First-principles data

When SnPtS2Se2 (P2/m) is calculated with rev-vdW-DF2, the calculated band gap is 0.23 eV. We ran DFT-PBE on Co3Ni2Si10 (C2/m) and found that its density of states within about 0.4 eV of the Fermi level is 0.207 states/eV per atom. We ran LAK on NbMn2Al (Fm-3m) (on the lattice of NbRu2Al) and found that its density of states within about 0.2 eV of the Fermi level is 0.622 states/eV per atom, its mean Fermi velocity is 3.897 10⁵ m/s, its spin polarisation near the Fermi level is 1.07 % and its largest spin moment on one atom is 3.473 μB. When La4MnFe3Si4 (#115) is calculated with DFT-PBEsol, the lattice constant a is 4.061 Å, the lattice constant c is 14.03 Å, the density is 6.393 g/cm³ and the mean distance to the nearest neighbour is 2.546 Å. We ran DFT-PBEsol on GeSi9C2 (#6) (ε_[100] = +2%, uniaxial) and found that its density of states within about 0.4 eV of the Fermi level is 0.112 states/eV per atom, its energy relative to the unstrained cell is 2.733 meV/atom and its uniaxial stress, positive in tension is 2.917 GPa. We ran DFT-PBEsol on zinc telluride (#216) and found that its calculated smallest direct gap is 1.236 eV. In the lab, it shows a band gap of 2.39 eV (2 K). When iron(III) niobate (#65) is calculated with DFT-PBE (remark: not the ground state), the net moment is 0.82 μB per atom. We ran LAK on tantalum carbide (#194) and found that its density of states within about 0.2 eV of the Fermi level is 0.390 states/eV per atom and its mean Fermi velocity is 6.747 10⁵ m/s. We ran DFT-PBEsol on wurtzite cadmium sulphide (at the lattice parameters of HgS) and found that its calculated smallest direct gap is 0.991 eV. Measurements on unstrained CdS (P63mc) find a band gap of 2.42 eV (bulk). We ran SevenNet-0 (machine-learned potential) on PbHg2ZnTe4 (#25) and found that its volume is 37.3 Å³ per atom. When PdAg3Au2Sn2 (Pm) (+1% biaxial strain in the (010) plane) is calculated with DFT (LDA), the density of states within about 0.2 eV of the Fermi level is 0.299 states/eV per atom. We ran DFT (LDA) on Ru6PtNiSi4 (#6) (remark: doubtful: it includes the strain energy of another functional's geometry) and found that its energy of formation is -0.41 eV per atom. We ran DFT (LDA) on AuAg9In2 (#123) (biaxial ε_∥ = +2.4%, (100) plane) and found that its density of states within about 0.4 eV of the Fermi level is 0.261 states/eV per atom. We ran DFT-r2SCAN on Nb2CN (#44) (biaxially strained by +3% in the (010) plane, cell otherwise fixed) and found that its density of states within about 0.2 eV of the Fermi level is 0.559 states/eV per atom, its mean Fermi velocity is 3.279 10⁵ m/s, its energy relative to the unstrained cell is 42.45 meV/atom and its mean in-plane stress, positive in tension is 18.83 GPa. We ran PBEsol+D3 on CdHg2Se3 (#8) and found that its energy of formation is -0.31 eV per atom. We ran PBE+D3(BJ) on Pt3Se4S2 (#146) (biaxial ε_∥ = +1%, (0001) plane) and found that its lattice constant a is 6.485 Å, its lattice constant c is 14.13 Å, its density is 9.341 g/cm³, its mean distance to the nearest neighbour is 2.472 Å, its shortest distance from Pt to its first shell of neighbours is 2.437 Å and its longest distance from Pt to its first shell of neighbours is 2.533 Å.